Computed values

r²SCAN gives Co3Pt7 (space group C2/m) a bulk elastic modulus of 241 GPa.
r²SCAN predicts that CuAlSn2 (space group P-1) has a D_calc of 5.50 g/cm³, a formation energy with respect to competing phases of 98 meV per atom, an atomization energy per atom of 3.52 eV per atom and an electronic density of states at the Fermi level N(EF) of 0.19 per eV per atom.
r2SCAN+U gives Fe2GeO5 (space group I41/amd) a shear elastic modulus of 71 GPa and a modulus of elasticity of 189 GPa.
r²SCAN gives thiospinel CuNi2S4 a shear elastic modulus of 42 GPa and a modulus of elasticity of 111 GPa.
r²SCAN predicts that Ti2Co2NiCuIn2 (space group P-4m2) has a formation energy of -0.28 eV per atom.
a study of an altermagnet's splitting in HSE06 (with r2SCAN+U's k-mesh correction) gives Li2V3O5 (space group P41) (remark: from a coarse k-mesh) an average altermagnetic spin splitting (HSE06) of 0.019 eV.
r²SCAN predicts that Mn2BeSi3 (space group P4/mmm) (remark: the magnetic order is undecided) has a largest atomic magnetic moment of 0.08 Bohr magnetons, a μ0M of 0.01 T, an absolute DOS spin polarization at EF of 61 % and a lowest energy among non-FM spin configurations, referenced to FM of 0.0 meV per magnetic atom.
r2SCAN+rVV10 predicts that Au2O3Se3S (space group C2/m) has a total magnetic moment per atom of 0.00 μB per atom.
r2SCAN+U predicts that FeAlO3 (space group R3c) has a D_calc of 4.68 g/cm³ and a formation energy with respect to competing phases of 28 meV per atom.
In experiments on In (I4/mmm), the cohesive energy is 58 kcal/mol, or 2.52 eV per atom (298 K). In experiments on In (face-centred tetragonal, I4/mmm), the density is 7.29 g/cm³ (293 K, X-ray diffraction). r²SCAN predicts that indium (space group Cmce) has a D_calc of 6.60 g/cm³, an atomization energy per atom of 2.42 eV per atom and an electronic density of states at the Fermi level N(EF) of 0.219 per eV per atom.
PBEsol+DMFT at 600 K with a fixed double counting gives Ti12MnAl3 (space group P-6m2) (double counting: fixed, bands: pbesol, kelvin: 600) a relative DMFT spectral weight of the magnetic ions at the poorer gap edge (taken as 0 for no gap or a gap set by a wide band) of 0.00 %.
HSEsol predicts that NaAlGe (space group Pnma) has a total magnetic moment per atom of 0.00 μB per atom.
the RPA on the bulk modulus (on r2SCAN's orbitals) predicts that TaAu2 (space group I4/mmm) has a B_RPA of 197 GPa.
r²SCAN gives SrCrTiO6 (space group P-1) a formation energy of -2.71 eV per atom.
r²SCAN gives the (10-16) surface of Ti5FeSb6 (space group P-3m1) a γ_surf of 1.07 J m⁻².
r2SCAN+rVV10 predicts that rubidium cyanate (space group Pbcm) has a D_calc of 3.02 g/cm³, a formation energy with respect to competing phases of -7 meV per atom and an atomization energy per atom of 5.16 eV per atom.
r²SCAN predicts that Fe5Si2S (space group R-3m) has a V/N of 12.3 Å³ per atom.
Measurements on Fe3O4 (Fd-3m) find a volume of 10.54 Å³/atom (12 K, diffraction). r2SCAN+U gives ferroferric oxide (space group Imma) a V/N of 10.7 Å³ per atom.
r2SCAN+U predicts that Na9Fe4VMo5O28 (space group R3m) has a total magnetic moment per atom of 0.00 μB per atom.
r²SCAN gives RbInGeCl6 (space group P-1) a D_calc of 3.05 g/cm³, a formation energy with respect to competing phases of 13 meV per atom and an atomization energy per atom of 3.09 eV per atom.
r2SCAN+rVV10 predicts that the (321) surface of Ba2HgSn (space group Fm-3m) has a γ_surf of 0.64 J m⁻².
r2SCAN+rVV10 predicts that Li2C2O4·10H2O (space group P-1) has a formation energy of -1.19 eV per atom.
r2SCAN+U predicts that CuBeO2 (space group P41212) has a bulk elastic modulus of 165 GPa.
r2SCAN+rVV10 predicts that KLi2(OH)3 (space group P21/m) has a shear elastic modulus of 21 GPa and a modulus of elasticity of 54 GPa.